First-principles data

perovskite NaOsO3; rev-vdW-DF2; bulk modulus: 159 GPa [measured: bulk modulus 152 GPa (orthorhombic perovskite, synchrotron XRD compression to 41 GPa)]
AlB2-type ZrB2; DFT (r2SCAN); elastic constant C33: 441 GPa; elastic constant C44: 256 GPa; elastic constant C66: 261 GPa [measured: C33 436.1 GPa (single crystal, 300 K), C44 247.5 GPa (single crystal, 300 K), C66 255.4 GPa (single crystal, 300 K, rectangular parallelepiped resonance)]
orthorhombic SnSe (space group Pnma, no. 62), cell and ions relaxed in r2SCAN+rVV10; G0W0 from r2SCAN; calculated band gap: 1.30 eV [measured: band gap 0.9 eV (orthorhombic GeS type)]
CuInTe2 (space group I-42d, no. 122); rVV10; energy of formation: -0.22 eV per atom [measured: formation enthalpy -107.1 kJ/mol]
Pb2(VO)3(SeO3)5 (space group Pnma, no. 62); r2SCAN+U; volume: 14.8 Å³ per atom [measured: volume 14.74 Å³/atom (293 K, diffraction)]
CsTbCdSe3 (space group Cmcm); optB86b-vdW; volume: 31.0 Å³ per atom [measured: volume 31.23 Å³/atom (153 K, diffraction)]
C40 VSi2 (space group P6422); vdW-DF2; volume: 13.5 Å³ per atom [measured: volume 12.82 Å³/atom (diffraction)]
Cu4O3 (space group I4_1/amd, no. 141); PBE+D3; volume: 12.0 Å³ per atom [measured: volume 12.09 Å³/atom (diffraction)]
Cs (space group Im-3m); rev-vdW-DF2; volume: 106.7 Å³ per atom [measured: volume 110.45 Å³/atom (5 K, diffraction)]
inverse spinel MgFe2O4 (space group Imma, no. 74); PBE0; energy of formation: -2.10 eV per atom [measured: MgFe2O4 (magnesioferrite, cubic, Fd-3m): formation enthalpy -1430 kJ/mol, or -2.1169 eV/atom (298 K)]
B2 TiFe; r2SCAN+rVV10; isotropic shear modulus: 119 GPa; isotropic Young's modulus: 302 GPa; isotropic Poisson's ratio: 0.262; elastic constant C11: 434 GPa; elastic constant C12: 99.8 GPa; elastic constant C13: 99.8 GPa [measured: C11 310 GPa (B2 (CsCl type), ultrasonic resonance and velocity), C12 86 GPa (B2 (CsCl type), ultrasonic resonance and velocity)]
Tl2BiP2S7 (space group C2/c); revTPSS; calculated band gap: 2.18 eV